Calculated properties

[Stillinger-Weber (force field)] wurtzite gallium nitride: V/N = 11.5 A^3/atom [experimental value: volume 11.52 Å³/atom (diffraction)]
[optB88-vdW] triclinic PtS2Cl6 (P-1, no. 2): V/N = 24.9 A^3/atom